First-principles data

BEEF-vdW run on Ge5C3 (I-42m, no. 121) finished: hole mass (harmonic mean over directions) = 0.183 m_e, shear modulus (Hill average) = 100.9 GPa, Young's modulus (Hill average) = 235.4 GPa, elastic constant C11 = 220.1 GPa, elastic constant C12 = 64.95 GPa, elastic constant C13 = 68.69 GPa
HSE06 run on GaCuAuSc(110) surface (F-43m, no. 216), 11.2 Å film (remark: doubtful: it includes the strain energy of another functional's geometry) finished: surface energy = 1.2 J/m²
BEEF-vdW run on AlLuMgO4(11-20) surface (R3m, no. 160), 5.0 Å film finished: electron affinity = 2.6 eV
HSE06 run on TaW2Mo2 (R-3m), (0001) surface, 9.1 Å film finished: calculated band gap = 0.0 eV
r²SCAN+D3(BJ) run on Ni5AsTe2 (I4/mmm, no. 139) finished: volume = 16 Å³ per atom
HSE06 run on NbB (I4_1/amd, no. 141) finished: calculated band gap = 0.0 eV; vs lab value: NbB (Cmcm): band gap 0 eV (a metal, no gap)
r2SCAN run on Li7TaO6 (R3), Mn substituting for Li (site 1 of 3), 1 in 14 finished: substitution energy = 3.4 eV
r²SCAN-L run on CaBa2F6 (Immm, no. 71) finished: electron effective mass = 0.54 electron masses
vdW-DF3-opt2 run on Hf3S4Se2 (P31m), sheet, 3 layers (remark: doubtful) finished: ionization energy = 6.1 eV
PBEsol run on Al3Mn, slab model of the (100) surface, about 9 Å thick finished: density of states within about 0.2 eV of the Fermi level = 0.527 states/eV per atom, spin polarisation near the Fermi level = -3.09 %, largest spin moment on one atom = 2.568 μB
HSE12 run on Zn4MnZr (F-43m, no. 216), neutral Vac_Mn, 24-atom cell (remark: doubtful) finished: net spin moment of the cell = 4.072 μB
PBEsol run on In5Se (Cm), (010) surface, 5.8 Å film finished: surface energy = 0.4 J/m²